ScZrN [P3m1, no. 156] | r2SCAN-L | atomic volume 16.2 Å³/atom
YSI [R-3m, no. 166] | rev-vdW-DF2 | atomic volume 31.1 Å³/atom
La2AlNiO6 [C2/m] | DFT-r2SCAN | atomic volume 11.2 Å³/atom
MgAg2SnSSe3 [Cm] | ωB97X | atomic volume 27.0 Å³/atom
Pt6Zn2N [Fm-3m, no. 225] | r2SCAN-L | atomic volume 14.8 Å³/atom
In4AlGaP2As4 [Cm, no. 8] | DFT-PBEsol | atomic volume 25.4 Å³/atom
iridarsenite (IrAs2) [P21/c] | DFT-PBEsol | atomic volume 17.4 Å³/atom; vs experimental value: volume 17.34 Å³/atom (diffraction)
MgCd6Se6Te [R3m] | PET-OMat-S+D3(BJ) (machine-learned potential) | atomic volume 29.2 Å³/atom
CS14 [R-3m, no. 166], at 6 GPa | r2SCAN+D4 | atomic volume 20.1 Å³/atom; vs experimental value: CS14 (R-3m) at ambient pressure: volume 25.30 Å³/atom (diffraction)
PtRhB2 [F222] | DFT-HSE06 | atomic volume 13.3 Å³/atom
Ga4AlP3As2 [R3m, no. 160], -1.5% biaxial strain in the (10-10) plane | DFT-r2SCAN | atomic volume 20.8 Å³/atom
CdCuZn2 [P4/mmm, no. 123] | DFT-r2SCAN | atomic volume 14.9 Å³/atom
KLaPbF6 [P3, no. 143] | PBEsol+D3(BJ) (remark: doubtful) | atomic volume 15.0 Å³/atom
CaTi2Ir2 [I4/mmm, no. 139] | DFT-PBEsol | atomic volume 19.0 Å³/atom
TaNiCuAl [F-43m] | DFT-PBEsol | atomic volume 13.3 Å³/atom
ZrS3 (zirconium trisulphide) [P2_1/m, no. 11], -1% uniaxial strain along [100] | GFN1-xTB (tight binding) (remark: doubtful: it relaxed to a cell whose proportions differ from the given one's by over 8%) | atomic volume 18.8 Å³/atom
Sn2SeTe [Pmm2, no. 25] | B3LYP (remark: doubtful: it relaxed to a cell whose proportions differ from the given one's by over 8%) | atomic volume 34.3 Å³/atom
WRh2 [Cmcm, no. 63] | DFT-r2SCAN | atomic volume 14.3 Å³/atom
RuIr7 [Fm-3m, no. 225] | DFT-r2SCAN | atomic volume 14.1 Å³/atom
ZrTi2ZnIn2 [I4/mmm, no. 139] | BEEF-vdW | atomic volume 19.2 Å³/atom
CrB (chromium monoboride) [Cmcm, no. 63] | DFT-HSE06 | atomic volume 8.0 Å³/atom; vs experimental value: volume 8.55 Å³/atom (diffraction)
Sr2Cu2ZnO2Se2 [I4/mmm, no. 139] | r2SCAN+rVV10 | atomic volume 16.5 Å³/atom
Fe2PdAl3 [P-3m1, no. 164] | HISS (remark: doubtful: a missing or small moment may come from starting with too little spin, or none) | atomic volume 12.1 Å³/atom
Zn2SSe [Pmn2_1, no. 31] | DFT-r2SCAN | atomic volume 21.1 Å³/atom
Y2CoPdC [P4/mmm, no. 123] | DFT-HSE06 | atomic volume 17.5 Å³/atom
PtTe2 (platinum ditelluride) [Pnnm, no. 58] | optPBE-vdW | atomic volume 27.0 Å³/atom; vs experimental value: PtTe2 (P-3m1): volume 24.43 Å³/atom (diffraction)
PtZn2Ga [P4/mmm, no. 123] | r2SCAN+SOC | atomic volume 14.8 Å³/atom
RbY2InS4 [P-6m2, no. 187] | DFT-PBEsol | atomic volume 25.4 Å³/atom
BaGe2Si2 [P-3m1, no. 164] | DFT (LDA) | atomic volume 23.2 Å³/atom
Mg2SeS [P-4m2, no. 115], 3 + 3 superlattice | WC | atomic volume 25.0 Å³/atom
HfZrGe2O8 [I-4m2, no. 119] | DFT-PBEsol | atomic volume 11.7 Å³/atom
BaSrAg4Ge2Si2 [Amm2, no. 38] | r2SCAN+rVV10 | atomic volume 21.3 Å³/atom